Simulation summary

When the Li-Mg-Pb compound Li2MgPb [No. 194] (-2.4% biaxial strain parallel to (10-10)) is calculated with HSE06, the calculated energy band gap is 0.00 eV. When the lead hafnium titanium oxide Pb2HfTiO6 [No. 99] is calculated with HSE06, the calculated energy band gap is 2.96 eV. When InGaAsBi [Pmm2] (+2.4% biaxial strain in the (100) plane) is calculated with WC, the calculated energy band gap is 0.00 eV. We ran LDA on V2SbAsS6 [No. 8] (same cell size and shape as V2PAsS6) and found that its calculated energy band gap is 0.00 eV. We ran LDA on vacancy-ordered double perovskite cesium hexachlorostannate [No. 225] (uniaxial ε_[001] = +2.4%, ε⊥ = 0) and found that its calculated energy band gap is 2.22 eV. In the lab, unstrained Cs2SnCl6 (cubic vacancy-ordered perovskite, Fm-3m) shows an optical gap of 4.4 eV (powder, optical absorption). When calcium orthogermanate [No. 164] is calculated with PBEsol, the calculated energy band gap is 3.62 eV. When zinc-blende hafnium carbide (uniaxial ε_[111] = +2.4%, ε⊥ = 0) is calculated with PBE0@PBE (remark: doubtful: the step to a band edge, which was taken from another method's bands, may not hold here), the calculated energy band gap is 1.57 eV. We ran RPBE on the strontium hafnium niobium oxide Sr2HfNbO6 [No. 123] and found that its calculated energy band gap is 0.00 eV.